{"compound": "h-BN", "space_group": "P63/mmc", "method": "DFT (LDA)", "theoretical direct band gap [eV]": 3.431, "observed": "BN (hexagonal (h-BN), P63/mmc): smallest direct gap 6.4 eV (film, 300 K, photocurrent spectroscopy)"}
{"compound": "alpha-cristobalite SiO2", "space_group": "P41212", "system": "-1.2% biaxial strain in the (001) plane", "method": "HSE06@PBE", "theoretical direct band gap [eV]": 7.385, "observed": "unstrained SiO2 (P42/mnm): optical gap 8.75 eV (single crystal, 290 K, optical absorption threshold)"}
{"compound": "C", "space_group": "Fd-3m", "method": "GFN1-xTB (tight binding)", "theoretical direct band gap [eV]": 6.040, "observed": "smallest direct gap 7.12 eV (diamond, single crystal, 133 K, reflectance)"}
{"compound": "Na2TaNbO6", "space_group": "C2", "method": "DFT-PBE", "theoretical direct band gap [eV]": 3.932}
{"compound": "SrH4O3", "space_group": "Pmc21", "method": "GLLB-SC", "theoretical direct band gap [eV]": 8.434}
{"compound": "SbBr3", "space_group": "C2/m", "system": "-0.8% uniaxial strain along [100]", "method": "DFT (LDA)", "theoretical direct band gap [eV]": 2.065}
{"compound": "cubic gallium phosphide", "method": "mBJ", "theoretical direct band gap [eV]": 2.702, "observed": "smallest direct gap 2.77 eV (E0 transition)"}
{"compound": "SrHBr (strontium hydride bromide)", "space_group": "P4/nmm", "system": "at the lattice parameters of SrHI", "method": "PBE+D3(BJ)", "theoretical direct band gap [eV]": 3.864}
{"compound": "HfZrO4", "space_group": "P-4m2", "system": "+1.6% biaxial strain in the (001) plane, other dimensions held", "method": "HSE06@PBE", "theoretical direct band gap [eV]": 6.141}
{"compound": "PbSe (lead selenide)", "space_group": "Cmcm", "method": "GLLB-SC", "remark": "doubtful", "theoretical direct band gap [eV]": 1.621, "observed": "PbSe (rocksalt, Fm-3m): smallest direct gap 0.29 eV (300 K)"}
{"compound": "ordered Al0.75Ga0.25N", "space_group": "Pm-3m", "system": "P = 9 GPa", "method": "HSE06@PBE", "theoretical direct band gap [eV]": 3.564, "observed": "Al0.75Ga0.25N (alloy, wurtzite, P63mc): band gap 5.25 eV (film, 300 K, deep-UV photoluminescence)"}
{"compound": "ordered Mg0.25Zn0.75O", "space_group": "Pmm2", "system": "P = 5 GPa", "method": "HSE06@PBE", "theoretical direct band gap [eV]": 3.104, "observed": "Mg0.25Zn0.75O (alloy, wurtzite, P63mc): band gap 3.8 eV (film, 300 K, optical absorption)"}
{"compound": "hexagonal lanthanum chloride", "system": "-2.4% biaxial (0001) strain at constant perpendicular cell length", "method": "HSE06@PBE", "theoretical direct band gap [eV]": 6.875, "observed": "unstrained LaCl3 (P63/m): band gap 7.0 eV"}
{"compound": "Cs2Cu2TiSe4", "space_group": "P42/mcm", "system": "P = 0.5 GPa", "method": "r²SCANh", "theoretical direct band gap [eV]": 2.478}
{"compound": "MoSeTe", "space_group": "P-6m2", "system": "+2% biaxial (0001) strain at constant perpendicular cell length", "method": "PBE0@PBE", "theoretical direct band gap [eV]": 1.676}
{"compound": "ordered Si0.5Ge0.5", "space_group": "Pmm2", "system": "(001) biaxial strain, ε = +3%", "method": "DFT (LDA)", "remark": "doubtful: the gap is so narrow that the bands may be crossed or inverted", "theoretical direct band gap [eV]": 0.213}